First-principles data

DFT-PBEsol run on PtCuAl [Imm2] finished: frequency of the lowest Γ-point optical mode (negative values denote imaginary frequencies) = 124.2 1/cm, dimensionless electron–phonon coupling λ_el-ph = 0.297, electron mean free path at 300 K = 14.66 nm
rVV10 run on hexagonal MoTe2, -1.5% uniaxial strain along [1-100] finished: atomic volume = 26.4 A^3/atom; vs experimental value: unstrained MoTe2 (P63/mmc): volume = 24.96 Å³/atom (diffraction)
OFR2 run on WRuCoNi [Pmmm, no. 47], +1% biaxial strain in the (001) plane finished: density of states N(E) averaged over approximately E_F ± 0.2 eV = 0.638 states/eV per atom, ⟨v_F⟩ = 3.157 10⁵ m/s, degree of spin polarisation around E_F = -8.88 %, maximum local spin moment = 0.794 μ_B
DFT-PBEsol run on Sr3LaO4 [C2/m, no. 12] finished: aggregate shear-wave velocity V_S = 3.220 km/s, elastic-constant Debye temperature T_D = 416.9 K
BEEF-vdW run on BaLaNi2Ru2Ge4 [C222] finished: formation energy per atom = -0.50 eV atom⁻¹
optB88-vdW run on ScZnIn [F-43m] finished: formation energy per atom = -0.37 eV atom⁻¹
hybrid DFT (HSE06) run on BaSrPtBr [P21/m] finished: frequency of the lowest Γ-point optical mode (negative values denote imaginary frequencies) = 43.56 1/cm
N12 run on HfNiSi [P4/nmm] finished: elastic stiffness c33 = 329.9 GPa, elastic stiffness c44 = 106.8 GPa, VRH Poisson's ratio = 0.270, longitudinal wave speed c_L in a polycrystal = 5.653 km/s, aggregate shear-wave velocity V_S = 3.175 km/s, elastic-constant Debye temperature T_D = 431.5 K
DFT-PBEsol run on CaNiZnSi2 [I-4m2, no. 119] finished: density of states N(E) averaged over approximately E_F ± 0.2 eV = 0.381 states/eV per atom, polycrystalline shear modulus in the Voigt-Reuss-Hill approximation = 58.51 GPa, isotropic Young's modulus in the Voigt–Reuss–Hill (VRH) scheme = 147.4 GPa, elastic stiffness c11 = 179.1 GPa, elastic stiffness c12 = 42.42 GPa, elastic stiffness c13 = 72.54 GPa
PET-OMat-S (machine-learned potential) run on Mg3ZnO4 [Pm-3m, no. 221] finished: orientation-averaged phonon thermal conductivity at 300 K = 15.61 W/(m K), mean phonon thermal conductivity κ_ph at 300 K, excluding phonon-isotope scattering = 16.16 W/(m K)
DFT (LDA) run on InGaSTe [Pm], -2% biaxial strain in the (001) plane finished: atomic volume = 24.5 A^3/atom
HSE06+D3(BJ) run on V2CP2 [C2/m, no. 12] finished: bulk modulus = 241 GPa
PBEsol+SOC run on WMoPt4 [P4/mmm, no. 123], +0.8% uniaxial strain along [001] finished: density of states N(E) averaged over approximately E_F ± 0.2 eV = 0.675 states/eV per atom
hybrid DFT (HSE06) run on VAl3 [Pm-3m, no. 221], at 12 GPa finished: density of states N(E) averaged over approximately E_F ± 0.2 eV = 0.412 states/eV per atom, ⟨v_F⟩ = 5.518 10⁵ m/s
DFT (LDA) run on CdTl4P4S [R3m, no. 160], at 1 GPa finished: calculated energy band gap = 0.00 eV
DFT (r2SCAN) run on Hf2SnGeO8 [C222, no. 21] finished: static ε_r = 10.6
DFT (r2SCAN) run on RuCoNiAl3 [P4mm, no. 99], +1% biaxial strain in the (110) plane finished: density of states N(E) averaged over approximately E_F ± 0.2 eV = 0.349 states/eV per atom, strain energy E_s = 3.129 meV/atom, average in-plane stress (σ_xx + σ_yy)/2 (tensile > 0) = 4.034 GPa
WC run on Zr2TiNbGe2 [P-4m2] (remark: doubtful: it includes the strain energy of another functional's geometry) finished: formation energy per atom = -0.78 eV atom⁻¹
hybrid DFT (HSE06) run on LaAu2Si2 [I4/mmm, no. 139] finished: frequency of the lowest Γ-point optical mode (negative values denote imaginary frequencies) = 61.85 1/cm
DFT-PBEsol run on CuSn2 [C2/m, no. 12], on the lattice of AgSn2 finished: density of states N(E) averaged over approximately E_F ± 0.2 eV = 0.415 states/eV per atom, direction-averaged ω_p = 7.335 eV, ρ × λ (directional average) = 9.927 10⁻¹⁶ Ω m²
DFT-PBEsol run on Fe2PtPd [P4/mmm, no. 123], +2.4% biaxial strain in the (001) plane finished: density of states N(E) averaged over approximately E_F ± 0.2 eV = 0.716 states/eV per atom, ⟨v_F⟩ = 4.187 10⁵ m/s, degree of spin polarisation around E_F = -55.57 %, maximum local spin moment = 2.989 μ_B, strain energy E_s = 12.24 meV/atom, average in-plane stress (σ_xx + σ_yy)/2 (tensile > 0) = 5.968 GPa
DFT-PBEsol run on CsC2O2 [C2/m, no. 12], -2.4% uniaxial strain along [010] (remark: without LO-TO splitting) finished: highest-frequency Γ mode without LO–TO splitting = 1775 1/cm
DFT-PBEsol run on Ba2CuAu [P63/mmc, no. 194], +1.5% uniaxial strain along [1-100] finished: atomic volume = 36.2 A^3/atom
DFT (LDA) run on wurtzite InP, -2.4% biaxial strain in the (11-20) plane finished: calculated energy band gap = 0.52 eV; vs experimental value: InP (P63mc): band gap = 1.42 eV (nanostructure, 300 K, photoluminescence)